HSE06 on r2SCAN geometries gives heavily doped GaAs (F-43m) with 3.7% substitution of Ga by Cd ([Cd] = 8.1×10²⁰ cm⁻³) (periodic charge-neutral doping, pristine r2SCAN lattice constants, SOC not included) (remark: not checked against measurements) a doping shift ΔE_v of the lowest-energy component of the split VB edge of -0.540 eV, a Bloch spectral weight of the lowest level of the split VBM of 10 %, a doping-induced shift of the second-lowest sublevel of the split valence band edge of 0.180 eV and a spectral weight of the second-lowest sublevel of the split valence band edge of 88 %.
r²SCAN gives Ti_W at the (211) twin boundary in C11b WSi2 (substitutional at the most open W site, one solute per 0.85 nm²) (remark: not checked against measurements) an energy change on moving the solute from a substitutional site in bulk WSi2 to the segregation site of -0.49 eV.
B3LYP-D4/C-PCM gives the first transition state in the aqueous cleavage of the Y-O bond of Y(OH)2(H2O)-OY(OH)2(H2O) (a cluster model of Y2O3) by H2O2 (keeping its O-O bond) (3 further explicit waters, etchant at 1 mol/L, a path on which the metal first binds the new group; at this point: Y-O forms) a d(Y–O) for the bond to the leaving group of 2.311 Å, a magnitude of the imaginary frequency ν‡ of 105 cm⁻¹, a forming Y–O bond distance of 3.008 Å and an angle between the incoming and leaving groups at the reaction center of 123 degrees.
HSE06-D3(BJ)//r2SCAN+rVV10 gives the reaction Hf(CH3CN)* + 4 F* → Hf vacancy + HfF4(CH3CN)(g) at a top Hf atom (originally bonded to 6 F) on HfF4(100) (1.52 nm² supercell) (remark: not checked against measurements) a ΔE_des of the etch product of 4.06 eV.
GGA-PBEsol predicts that the band of the umbrella of SiH3 bonded to Si (one mode per cell) at the reacting site after the step SiH4(g) → SiH3* + H* (at an atom of a step's edge and the lower terrace's nearest (bare Si and bare C); with very narrow terraces) on otherwise H-covered 4H-SiC(000-1) with bilayer steps (2.6 nm² surface cell) (remark: not checked against measurements; the product may have lower forms) has an infrared intensity per cell for polarization perpendicular to the surface of 40 km/mol.
HSE06 on r2SCAN geometries predicts that an In atom (neighbours O at 2.09, 2.13, 2.18, 2.25 and 2.32 Å; nearest metal Zn at 3.34 Å; 2.73 Å from the defect) at an O vacancy (charge +2; the missing O was bonded to 4 In and 1 Zn; nearest metals Zn at 2.2 Å, In at 2.5 Å, In at 2.6 Å, In at 2.7 Å and In at 2.8 Å) in a-In-Zn-O (cation ratio In:Zn = 5:1) (remark: such values missed their lab check, which had only other elements; a learned potential made the glass; the sign means little, as η is near 1) has an indium-115 quadrupolar coupling C_Q of -152 MHz and an asymmetry η_Q of the quadrupole coupling tensor of 0.98.
rev-vdW-DF2 gives the elementary step CH3CH(CH3)NCHCNC(CH3)CH3* + O* → CH3CH(CH3)NCHCNC(CH2)CH3* + OH* on Ni(111) a C-H separation at the saddle point for the dissociating bond of 1.49 Å, a d_TS(H-O), forming bond of 1.16 Å, an imaginary frequency of the transition state (magnitude, rigid slab) of 1112 cm⁻¹, a net atomic Bader charges summed over the adsorbate in the transition state of -1.35 e and a ZPE correction to E_a,fwd of -0.15 eV.
GGA-PBEsol predicts that (Be, Sb) co-doped rutile TiO2 with 1 Be and 2 Sb on Ti sites in 8 formula units (minimum-energy configuration among those tried, relaxed to σ = 0, SG P1, ideal rutile axes a ≤ b, one domain, 0 K, constant strain) (remark: the same calculation in r2SCAN+rVV10 missed its lab check; the rutile cell is partly reconstructed; the cell is polar, so this may be a frozen ferroelectric's response; undoped rutile TiO2 comes out much too soft) has an average static permittivity ⟨ε_s⟩ of 39.0, a static κ along the a axis of 35.6, a static relative permittivity along the b axis of 40.9 and a static permittivity ε_c of 40.4.
LDA predicts that HfO2 (Pca2₁) ((011)-oriented film, ε = -3% (biaxial), monodomain, x1 along the long cell axis, x3 along P referenced to fluorite) (remark: not checked against measurements) has an e33 piezoelectric coefficient of -1.79 C m⁻², an e31 piezoelectric coefficient of -0.69 C m⁻², an e32 piezoelectric coefficient of -1.20 C m⁻², an e15 piezoelectric coefficient of 0.08 C m⁻² and an e24 piezoelectric coefficient of 0.99 C m⁻².
LAK ΔSCF on r2SCAN geometries predicts that an O atom (bonded to 1 Al at 1.75 Å and 2 Mo at 2.01 to 2.20 Å; 1.7 Å into the amorphous Al2O3 from the electrode's outer plane) in a stack of amorphous Al2O3 film with Mo(110) top and bottom electrodes and 6.2 × 10¹⁴ cm⁻² of extra oxygen (remark: atoms' shifts narrowly missed their lab check; one small model of the interface; the stack has a lower, rebuilt form; the oxide's binding energies are probably too high) has an O 1s CEBE (zero at E_F, scale calibrated to one measured line) of 530.02 eV.
r2SCAN+rVV10 with HSE06 band edges predicts that rhenium substituting for boron (ReB) in hexagonal boron nitride has a maximum stable charge state of 2 e and a lowest stable net charge of -2 e.
RPBE//rev-vdW-DF2 predicts that MoF5(g) + 5/3 (CH3)2NNH2(g) = Mo(s) + 5/3 CH3NCH2(g) + 5/6 N2(g) + 5 HF(g) (remark: this method missed its lab check, putting depositions too far uphill) has an electronic energy change of the reaction, ΔE of 1.02 eV, a Δ_rG at 200 °C, p_i = 1 bar for every gas of -2.50 eV, a Δ_rG at 300 °C, p_i = 1 bar for every gas of -3.16 eV and a Δ_rG at 400 °C, p_i = 1 bar for every gas of -3.83 eV.
TASK on r2SCAN+rVV10 geometries gives Ta-doped 2H-WSe2 (P63/mmc, 12.5% of W sites substituted, 2.0×10²¹ cm⁻³) (layered crystal in bulk form, neutral dopant superlattice, r2SCAN+rVV10 cell parameters of the undoped host, SOC excluded) (remark: not checked against measurements) a hole Fermi energy E_v − E_F of the undoped host at equal hole density in the rigid-band approximation of 0.460 eV and a DOS(E_F) of the pristine host under equivalent rigid-band hole doping of 1.1e+22 per eV per cm³.
r²SCAN gives migration of the silicon interstitial in bixbyite indium oxide (path: the lowest for long-range travel, charge +4) (remark: not checked against measurements) an activation energy for migration under hydrostatic strain, volume change -1.5% of 2.237 eV, an activation energy for migration under hydrostatic strain, volume change +1.5% of 2.449 eV, an E_m at -2% biaxial (001) in-plane strain, most favourable orientation of 2.095 eV, an E_m at +2% biaxial (001) in-plane strain, most favourable orientation of 2.254 eV, an E_m under [110] uniaxial stress at -1% strain (most favourable orientation) of 2.235 eV and an E_m under [110] uniaxial stress at +1% strain (most favourable orientation) of 2.354 eV.
HSE gives a single Nb-for-Mo substitution in a freestanding 2H-MoS2 monolayer strained in plane to ε_xx = ε_yy = +4% (remark: such sites, shapes and spins missed their lab check) a total spin magnetisation (q = -1) of 0.0 μ_B, a nearest-neighbor distance of the Nb atom (to S) in the -1 charge state of 2.47 Å and a net atomic charge of Nb from Bader analysis, charge state -1 of 1.76 e.
a collision-limit estimate on r2SCAN-D4//PBE0-D3(BJ) gives the gas-phase reaction Te(NMe2) → Te + NMe2 (remark: not checked against measurements; spin-orbit coupling is treated only roughly) a log10 of the upper limit to the high-pressure-limit rate constant (s⁻¹) at 200 °C of -2.9, a log10 of the upper limit to the high-pressure-limit rate constant (s⁻¹) at 300 °C of 0.5 and a log10 of the upper limit to the high-pressure-limit rate constant (s⁻¹) at 400 °C of 2.9.
HSE06 on r2SCAN geometries gives an H atom (of a hydroxyl; nearest O at 0.975 and 1.89 Å; its O has In at 2.18 Å (which has 5 O), In at 2.26 Å (4 O)) at interstitial H (charge -1; as a hydroxyl; nearest metals Ga at 2.4 Å, In at 2.5 Å, Zn at 2.6 Å, In at 2.6 Å and Ga at 3.5 Å) in amorphous InGaZnO4 cooled from the melt at 3 K/ps (remark: such values missed their lab check, which had only other elements; a learned potential made the glass; metals trap two of the electrons, and in HSE06 such forms are almost never as stable as charge +1; includes a lasting rearrangement of the glass) a NQCC C_Q for ²H of 0.262 MHz and an asymmetry η_Q of the quadrupole coupling tensor of 0.09.
rev-vdW-DF2 gives the reaction Mo((CH3)3CNH)((CH3)3CN)(NH2)* + H* → Mo((CH3)3CN)(NH2)* + (CH3)3CNH2* on Mo/N-terminated β-Mo2N(001) (remark: this method missed its lab check; the program warned about an electronic state; the saddle is only one stage's, and another may be higher; DFT didn't follow the whole path) an E_a relative to separately adsorbed reactants of 2.04 eV.
HSE gives H adatom on free-standing monolayer 2H-WSe2 a favored charge state with the Fermi energy at the gap centre of 0.00 e, a highest stable charge state of 1 e and a lower end of the range of stable charges of -1 e.
LDA gives polar orthorhombic (Pca21) HfO2 with Mg on 6.25% of the cation sites and compensating vacancies on 3.12% of the O sites (stress-free, one quasi-random Hf30Mg2O62 cell, single domain, axis 1 the long one and 3 along the polarization as counted from fluorite) (remark: not checked against measurements) a d33 of -1.6 pm/V, a d31 of -0.1 pm/V, a d32 of -2.0 pm/V, a d15 of 0.6 pm/V, a d24 of 9.1 pm/V and an effective d33,f of a film clamped by its substrate, along c of -2.29 pm/V.
r²SCAN predicts that the gallium vacancy (VGa) in hexagonal gallium nitride (net spin moment: 2 μB for charge -1, 1 μB for charge -2) (remark: from an extrapolated curve; such barriers missed their lab check, and real ones can be far lower) has a classical hole trapping barrier from configuration-coordinate potential energy curves, defect charge -2 before capture of 1.18 eV.
LAK on r2SCAN geometries predicts that a Zn atom (bonded to 4 O; 3.55 Å from the defect) at an O vacancy (charge +2; the missing O was bonded to 2 In and 2 Zn; nearest metals Zn at 1.8 Å, In at 2.3 Å, Zn at 2.9 Å, In at 2.9 Å and Zn at 3.2 Å) in amorphous In-Ga-Zn oxide (In:Ga:Zn = 2:1:2) (remark: such values missed their lab check; a learned potential made the glass; the sign means little, as η is near 1) has an electric quadrupole interaction constant C_Q(⁶⁷Zn) of -15.3 MHz.
r²SCAN predicts that a +2 charged peroxide defect (self-trapped holes) in amorphous indium gallium zinc oxide (In:Ga:Zn = 1:4:1) (on atoms within a few Å of an O site at the top of the valence band, originally bonded to Ga at 1.80 Å, In at 2.07 Å, Zn at 2.09 Å, Fermi level at the conduction band minimum, against the perfect film) (remark: a learned potential made the glass; not checked against measurements, and a related check on crystals missed; one site in one model; includes a lasting rearrangement of the glass) has a defect formation energy E^f[X^q] for q = +2 of 3.35 eV.
optB88-vdW//rev-vdW-DF2 predicts that a (001)-oriented surface of IrSi (iridium monosilicide) (#62) (outer planes as cut: Ir/Si/Si/Ir at depths of 0.0/0.9/1.7/2.6 Å, axes: 5.6 × 3.3 × 6.3 Å) (remark: not checked against measurements) has an E_vac − E_F of 5.14 eV. As measured, IrSi (Pnma) has a work function of 5.08 eV (photoemission in UHV).